DFT results

Ga3AlN2P2 (P3m1) (+2% biaxial strain in the (11-20) plane, other dimensions held) was studied in PBEsol, where its density of states within about 0.2 eV of the Fermi level equals 0.096 states/eV per atom, its energy relative to the unstrained cell equals 9.710 meV/atom and its mean in-plane stress, positive in tension equals 4.928 GPa.

Within LDA, orthorhombic SnMgO2 (No. 74) (+1% [010] uniaxial strain) is found to have an energy relative to the unstrained cell of 1.070 meV/atom and a uniaxial stress, positive in tension of 2.134 GPa.

When PdFe (CuAuI type, P4/mmm) is measured, the ordered moment is 2.85 μB (for Fe). PdFe (Pm-3m) was studied in LDA (remark: not the ground state), where its largest spin moment on one atom equals 2.922 μB.

Zr2S3Te (P3m1) (+3% biaxial strain in the (0001) plane) was studied in PBE+rVV10L, where its density of states within about 0.2 eV of the Fermi level equals 0.443 states/eV per atom.

Experimentally, unstrained TiN (Fm-3m) has a volume of 9.51 Å³/atom (diffraction). Within PBE, rock-salt TiN (No. 225) (ε_biax = -1.5% in the (001) plane) is found to have a volume of 9.4 Å³ per atom.

hexagonal Rb3Cl2I (No. 187) was studied in PBE, where its calculated smallest direct gap equals 3.633 eV.

tetragonal Al2MgS2Se2 (No. 109) (ε_biax = +3.6% in the (001) plane) was studied in PBE0, where its calculated smallest direct gap equals 2.960 eV.

Within r²SCAN+rVV10, trigonal TaSi5C6 (No. 156) (ε_biax = +3% in the (0001) plane) is found to have a density of states within about 0.4 eV of the Fermi level of 0.145 states/eV per atom.

Measurements on InP (F-43m) find a bulk modulus of 71 GPa (cubic). Within PBEsol, zinc-blende InP (No. 216) is found to have a bulk modulus of 67 GPa.

Within HSE06@PBE, monoclinic Hf2ZrN4 (No. 6) is found to have a calculated smallest direct gap of 3.641 eV.

tetragonal MnBa2HgO4 (No. 123) was studied in SevenNet-l3i5 (machine-learned potential), where its elastic constant C44 equals 10.98 GPa, its Poisson's ratio (Hill average) equals 0.215, its longitudinal speed of sound in a polycrystal equals 2.995 km/s, its transverse speed of sound in a polycrystal equals 1.804 km/s and its elastic Debye temperature equals 224.2 K.

Within rev-vdW-DF2, hexagonal BAs (No. 194) (+3% (0001) biaxial strain, out-of-plane dimension fixed) is found to have a lowest optical phonon at the zone centre (negative if imaginary) of 26.21 cm⁻¹.